rhombohedral BaSrBiAt (R3m, rhombohedral) / hybrid DFT (HSE06) / theoretical bandgap energy 1.40 eV
rhombohedral PmAlH6 (promethium aluminum hydride) (R-3m, rhombohedral) / hybrid DFT (HSE06) (remark: 4f levels left out) / theoretical bandgap energy 3.03 eV
monoclinic FeHfCl6 (iron hafnium chloride) (C2/c, monoclinic) / hybrid DFT (HSE06) / theoretical bandgap energy 3.60 eV
trigonal BaIrTeO6 (P312, trigonal) / hybrid DFT (HSE06) / theoretical bandgap energy 1.78 eV
orthorhombic BaNi2S3 (barium nickel sulfide) (Cmcm, orthorhombic) / hybrid DFT (HSE06) / theoretical bandgap energy 1.43 eV
orthorhombic BaYFe2O5 (barium yttrium iron oxide) (Pmma, orthorhombic) / hybrid DFT (HSE06) / theoretical bandgap energy 1.95 eV
monoclinic Cu3Fe2(SeO3)6 (P2_1/c, monoclinic) / hybrid DFT (HSE06) / theoretical bandgap energy 3.36 eV
cubic MoCr10C3 (molybdenum chromium carbide) (Fm-3m, cubic) / DFT (r2SCAN) / theoretical bandgap energy 0.00 eV
monoclinic Sn2(OH)2Cl6·5H2O (C2/c, monoclinic) / hybrid DFT (HSE06) / theoretical bandgap energy 4.96 eV
triclinic C18H36I20N4 (P-1, triclinic) / hybrid DFT (HSE06) / theoretical bandgap energy 1.68 eV
triclinic C2H7O8P2Yb (P-1, triclinic) / r2SCAN+rVV10 / theoretical bandgap energy 0.71 eV
C6H4CuN4O2 (P21/c) / hybrid DFT (HSE06) / theoretical bandgap energy 3.20 eV
Cu5Co19O32 (Cm) / hybrid DFT (HSE06) / theoretical bandgap energy 2.34 eV
trigonal MgHfCl6 (magnesium hafnium chloride) (P-31c, trigonal) / hybrid DFT (HSE06) / theoretical bandgap energy 5.42 eV
orthorhombic SrEuHf2O6 (strontium europium hafnium oxide) (Cmmm, orthorhombic) / DFT (r2SCAN) / theoretical bandgap energy 0.31 eV
orthorhombic NbCoNi intermetallic (Cmcm, orthorhombic) / DFT (r2SCAN) / theoretical bandgap energy 0.00 eV
orthorhombic Cs3NaRe6(CN)6Se8 (Pmn2_1, orthorhombic) / hybrid DFT (HSE06) / theoretical bandgap energy 2.80 eV
monoclinic K3AgF7 (potassium silver fluoride) (Cm, monoclinic) / hybrid DFT (HSE06) / theoretical bandgap energy 2.03 eV
tetragonal Ni15SnSb4 (nickel tin antimonide) (P4/mmm, tetragonal) / DFT (r2SCAN) / theoretical bandgap energy 0.00 eV
orthorhombic ScRuPtAl intermetallic (Pmmm, orthorhombic) / DFT (r2SCAN) / theoretical bandgap energy 0.00 eV
orthorhombic CaMgS2 (calcium magnesium sulfide) (Cmcm, orthorhombic) / hybrid DFT (HSE06) / theoretical bandgap energy 4.00 eV
tetragonal zinc germanium nitride (I-42d, tetragonal) / hybrid DFT (HSE06) / theoretical bandgap energy 3.00 eV; vs measured: ZnGeN2 (Pna21): band gap 3.42 eV (powder)
tetragonal HgCoBr4 (mercury cobalt bromide) (P-42c, tetragonal) / r2SCAN+U+rVV10 / theoretical bandgap energy 2.09 eV
tetragonal K4Mg3F10 (potassium magnesium fluoride) (I4/mmm, tetragonal) / hybrid DFT (HSE06) / theoretical bandgap energy 9.08 eV
orthorhombic HgCdSe2 (mercury cadmium selenide) (Pmn2_1, orthorhombic) / hybrid DFT (HSE06) / theoretical bandgap energy 0.64 eV
hexagonal BaCu2Ge (barium copper germanide) (P6_3/mmc, hexagonal) / DFT (r2SCAN) / theoretical bandgap energy 0.00 eV
Cu6OF11 (P1) / hybrid DFT (HSE06) / theoretical bandgap energy 1.95 eV
CsLaPo2 (R-3m) / hybrid DFT (HSE06) / theoretical bandgap energy 1.91 eV
rhombohedral Ag4PbP10 (silver lead phosphide) (R3m, rhombohedral) / hybrid DFT (HSE06) / theoretical bandgap energy 0.78 eV
tetragonal Sr4Sn2N (strontium tin nitride) (I4_1/amd, tetragonal) / hybrid DFT (HSE06) / theoretical bandgap energy 0.00 eV
Ag3NbTe2Se2 (Cmm2) / hybrid DFT (HSE06) / theoretical bandgap energy 1.69 eV
monoclinic CdMn2I6 (cadmium manganese iodide) (C2/m, monoclinic) / hybrid DFT (HSE06) / theoretical bandgap energy 3.28 eV